According to SevenNet-0 (machine-learned potential), HgSc2S4 (I-4) (at 2 GPa) has a volume per atom of 25.9 Å3/atom. At the PBE0@PBE level, SnGeSi4N8 (Pm) shows a calculated Eg (direct) of 4.877 eV. According to GGA-PBEsol, L12 Ag3In (+0.5% biaxial strain in the (110) plane) (remark: without LO-TO splitting) has a highest Γ-point phonon frequency of 156 cm⁻¹. At the r2SCAN meta-GGA level, BiIn2Ni6Sb (Pmm2, no. 25) (+0.5% biaxial strain in the (100) plane) shows a calculated electronic band gap of 0.00 eV. At the GGA-PBEsol level, ordered NbAs0.25P0.75 (Pmm2, no. 25) (-2% biaxial strain in the (001) plane) shows an electronic DOS in a window of about ±0.2 eV centered on the Fermi energy of 0.172 states/eV per atom, an E_strain of 15.72 meV atom⁻¹ and an average in-plane stress (σxx + σyy)/2 (tensile > 0) of -7.691 GPa. At the CHGNet 0.3.0+D3(BJ) (machine-learned potential) level, tetragonal BaTiO3 (P4mm) (+1% biaxial strain in the (001) plane) shows a volume per atom of 13.2 Å3/atom. When unstrained BaTiO3 (P4mm) is measured, the volume is 12.86 Å³/atom (diffraction). At the GGA-PBEsol level, N8SiZr5 (R-3m, no. 166) shows a volume per atom of 12.6 Å3/atom. According to GFN1-xTB (tight binding), Bi3Se2Te (P-3m1, no. 164) (-3% biaxial strain in the (0001) plane) has an E_strain of 9.985 meV atom⁻¹ and an average in-plane stress (σxx + σyy)/2 (tensile > 0) of -1.932 GPa. At the GGA-PBEsol level, C3Si (P-4m2, no. 115) shows a ΔEf of 0.41 eV/atom. According to r2SCAN meta-GGA, CuNbO3 (Cc, no. 9) has a minimum pair distance r_min around Cu sites of 1.963 angstrom. At the DFT-LDA level, Ir2NiRuAl4 (Cmmm) shows a volume per atom of 12.6 Å3/atom. According to mBJ, BiCuILu (P3m1, no. 156) has a calculated electronic band gap of 0.29 eV. At the GGA-PBEsol level, AlO3Sc (C2/m, no. 12) (remark: doubtful) shows a CBM effective mass of 1.29 m_e. At the PET-OMat-S (machine-learned potential) level, ordered Mg0.75Zn0.25O (Pmm2, no. 25) (-1.5% biaxial strain in the (010) plane) shows a volume per atom of 11.3 Å3/atom. According to GGA-PBE, B2CrMo2 (P4/mbm, no. 127) has a maximum site-projected spin moment of 0.000 μB. At the GGA-PBEsol level, 2H-CSi (+1.5% biaxial strain in the (0001) plane, other dimensions held) shows a calculated electronic band gap of 2.26 eV. As measured, unstrained CSi (2H, P63mc) has a band gap of 3.3 eV. At the PBEsol0 level, Be3SSe3Zn (R3m, no. 160) shows a calculated electronic band gap of 4.08 eV. According to r2SCAN meta-GGA, an isolated sheet of PtSe2 (remark: doubtful) has a harmonic mean of the directional hole effective masses of 8.200 m_e. According to PET-OMAD-S (machine-learned potential), HfN3NbTi (P3m1, no. 156) has a VRH shear modulus G of 142.2 GPa, a VRH Young's modulus of 364.0 GPa, an elastic stiffness coefficient c11 of 444.8 GPa, an elastic stiffness coefficient c12 of 149.2 GPa, an elastic stiffness coefficient c13 of 222.9 GPa and an elastic stiffness coefficient c33 of 402.3 GPa. At the PET-OMat-S (machine-learned potential) level, B4CoFe2Pd (Pm, no. 6) shows a bulk modulus B0 of 249 GPa. At the r2SCAN+rVV10 level, L12 GaPt3 shows an electronic DOS in a window of about ±0.2 eV centered on the Fermi energy of 0.610 states/eV per atom and a ⟨vF⟩ of 3.679 10⁵ m/s. According to GW (G0W0 from LDA), 2H-WTe2 (P63/mmc) has a calculated electronic band gap of 1.13 eV. When WTe2 (1T', 6-layer polytype) is measured, the band gap is 0.06 eV (quantum spin Hall monolayer on bilayer graphene/6H-SiC, scanning tunneling spectroscopy). According to WC, NbCo2Ni (P4/mmm) has a ΔEf of -0.26 eV/atom. According to SevenNet-0 (machine-learned potential), ordered Ta0.25Nb0.75O2 (P2/m, no. 10) has a ΔEf of -2.51 eV/atom.